Computed values

formula; symmetry; functional; remark; formation energy per atom [eV/atom]; lab value
Hg4ZnSe2Te3; Imm2; r²SCAN; -; -0.29; -
Mg6NPSb2; Fm-3m; AM05; doubtful: it includes the strain energy of another functional's geometry; -0.55; -
Ga2GeO5; Cmcm; GGA-PBEsol; -; -1.82; -
ScZr2N; Cmmm; LDA; -; -1.12; -
ZrNbCSn; P-3m1; r²SCAN; -; -0.71; -
LaCuOTe; P4/nmm; r2SCAN+D3(BJ)-ATM; -; -2.10; -
YAgOSe; R-3m; MACE-MPA-0 (machine-learned potential); -; -1.94; -
1T-MoTe2; -; HSE; doubtful: it includes the strain energy of another functional's geometry; -0.07; MoTe2 (P21/m): formation enthalpy -84 kJ/mol (powder, 298.15 K, quoted from O'Hare and Hope)
In3Al3P5Bi; P3m1; LDA; -; -0.27; -
Sc6AlSnC2; Fm-3m; PET-OMAD-S (machine-learned potential); -; -0.76; -
Ge3SSe5; P3m1; LDA; doubtful: it includes the strain energy of another functional's geometry; -0.16; -
TaTiN2; P31m; LDA; doubtful: it includes the strain energy of another functional's geometry; -1.93; -
ordered Ta0.75Nb0.25Pt; Fmm2; PET-OMAD-S (machine-learned potential); -; -0.66; -
TaRuCu4; F-43m; LDA; doubtful: it includes the strain energy of another functional's geometry; -0.01; -
Co2B; C2/m; WC; doubtful: it includes the strain energy of another functional's geometry; -0.26; -
Ta2W2CN3; Pm; MACE-MPA-0 (machine-learned potential); -; -0.56; -
L11 PtCu; R-3m; WC; doubtful: it includes the strain energy of another functional's geometry; -0.14; -
LuPdAs; Pnma; LDA; doubtful: it includes the strain energy of another functional's geometry; -1.17; -
KYSeTe; R3m; MS2; doubtful: it includes the strain energy of another functional's geometry; -1.69; -
ordered Mg0.5Hg0.5Se; C2/m; WC; doubtful: it includes the strain energy of another functional's geometry; -0.66; -
YTiAg4; Cmmm; r²SCAN; -; -0.11; -
ZrIr2In; P4/mmm; vdW-DF2; -; -0.50; -
NbW3CN3; Pmm2; LDA; -; -0.75; -
ordered In0.2Al0.8N; R3m; LAK; doubtful: it includes the strain energy of another functional's geometry; -1.21; -
Ru5IrNi3; P31m; PET-OMat-S (machine-learned potential); -; 0.11; -
ZrMo3N2; Amm2; r2SCAN+D3(BJ); -; -0.59; -
Sn3Ge3S4Te2; Cm; PET-OMAD-S (machine-learned potential); -; -0.28; -
MnTeF; P3m1; r2SCAN+rVV10; not the ground state; -1.43; -
TiNi2Al3; P-3m1; HSE; -; -0.54; -
L12 PtNi3; Pm-3m; WC; -; -0.05; -
Ti6CSb; R-3; vdW-DF-cx; -; -0.44; -
ZrTiMoN3; Imm2; MACE-MPA-0 (machine-learned potential); -; -1.25; -